| Formula | Space group | System | Method | Result | observed |
|---|---|---|---|---|---|
| monoclinic Ga₅As₂Sb₃ | Cm | neutral Ga vacancy defect (Vac_Ga) (site 2 of 5), 30-atom simulation cell | DFT (r2SCAN) | density of states N(E) averaged over approximately EF ± 0.4 eV 0.276 states/eV per atom | - |
| tetragonal Fe₅Sb₄ | I4/m | neutral Fe self-interstitial (Feᵢ), 27-atom simulation cell | DFT-PBEsol | density of states N(E) averaged over approximately EF ± 0.4 eV 0.879 states/eV per atom; DOS spin polarization near EF -25.06 %; total spin magnetic moment of the cell 23.95 Bohr magnetons; largest atomic spin magnetic moment 2.281 Bohr magnetons | - |
| orthorhombic CaFe₃O₅ | Cmcm | - | DFT (r2SCAN) | density of states N(E) averaged over approximately EF ± 0.4 eV 0.299 states/eV per atom; DOS spin polarization near EF -98.59 %; largest atomic spin magnetic moment 4.013 Bohr magnetons | ordered moment 4.124 μB (for Fe, 5 K, neutron powder diffraction) |
| rock salt ScP | - | neutral P vacancy defect (Vac_P), 32-atom simulation cell | hybrid DFT (HSE06) | density of states N(E) averaged over approximately EF ± 0.4 eV 0.157 states/eV per atom | - |
| orthorhombic Nb₃V₃Fe₂ | Fmmm | - | DFT (r2SCAN) | density of states N(E) averaged over approximately EF ± 0.4 eV 0.734 states/eV per atom | - |
| hexagonal AuCu₂Sn₃ | P6₃/mmc | neutral Au vacancy defect (Vac_Au), 36-atom simulation cell | SG4 | density of states N(E) averaged over approximately EF ± 0.4 eV 0.348 states/eV per atom | - |
| La4Cu3S4O4 | Fmm2 | neutral La interstitial, 30-atom cell | DFT (r2SCAN) | density of states N(E) averaged over approximately EF ± 0.4 eV 0.122 states/eV per atom | - |
| cubic Fe₅AgGe₂ | Pn-3m | long dopant–dopant distance | DFT-PBEsol | density of states N(E) averaged over approximately EF ± 0.4 eV 0.755 states/eV per atom; DOS spin polarization near EF -30.36 %; total spin magnetic moment of the cell 21.07 Bohr magnetons; largest atomic spin magnetic moment 2.585 Bohr magnetons | - |